DFT results

Within PET-OMat-S (machine-learned potential), BaAg2SiSe2Te2 (C2) is found to have a formation enthalpy of -0.65 eV per atom.
Within MS2, Ru2CoAl3 (P4/mmm) (remark: doubtful: it includes the strain energy of another functional's geometry) is found to have a formation enthalpy of -0.64 eV per atom.
Pb5SnS4Se2 (P-3m1) was studied in r2SCAN, where its formation enthalpy equals -0.64 eV per atom.
SrAlPdGe2 (I-4m2) was studied in HSE06, where its formation enthalpy equals -0.66 eV per atom.
HfZrTi8Mn2 (P-1) was studied in r2SCAN, where its formation enthalpy equals -0.02 eV per atom.
Within RPA@r2SCAN, BiAlF6 (R-3) is found to have a formation enthalpy of -3.10 eV per atom.
chalcopyrite CuGaS2 (I-42d) was studied in rev-vdW-DF2, where its formation enthalpy equals -0.68 eV per atom.
Within HSE06, LaCuAl (P-62m) (remark: doubtful: it includes the strain energy of another functional's geometry) is found to have a formation enthalpy of -0.41 eV per atom.
When CuInS2 (I-42d) is measured, the formation enthalpy is -221.7 kJ/mol. Within PET-OMAD-S (machine-learned potential), copper indium sulfide (Pmn21) is found to have a formation enthalpy of -0.45 eV per atom.
CoNiW2Sb4 (P-3m1) was studied in HSE06, where its formation enthalpy equals 0.25 eV per atom.
Within LDA, HgZn4S5 (I-4) (remark: doubtful: it includes the strain energy of another functional's geometry) is found to have a formation enthalpy of -0.77 eV per atom.
Sc4InN2S (P-6m2) was studied in HSE06 (remark: doubtful: it includes the strain energy of another functional's geometry), where its formation enthalpy equals -1.66 eV per atom.
Sr2Au (Cmce) was studied in AM05 (remark: doubtful: it relaxed to a cell whose proportions differ from the given one's by over 8%), where its formation enthalpy equals -0.38 eV per atom.
Fr2Ag3Cl5 (C2/m) was studied in r2SCAN, where its formation enthalpy equals -1.27 eV per atom.
TiNbCN (Pmma) was studied in OFR2, where its formation enthalpy equals -1.20 eV per atom.
Zr3S4Se2 (C2/m) was studied in r2SCAN+D3(BJ), where its formation enthalpy equals -1.78 eV per atom.